Within rev-vdW-DF2, niggliite (PtSn) (-1.5% axial strain in the [0001] direction) is found to have a volume of 21 Å³ per atom. As measured, unstrained PtSn (P63/mmc) has a volume of 19.91 Å³/atom (diffraction).
monoclinic MoV3S8 (C2/m) was studied in r²SCAN, where its volume equals 17 Å³ per atom.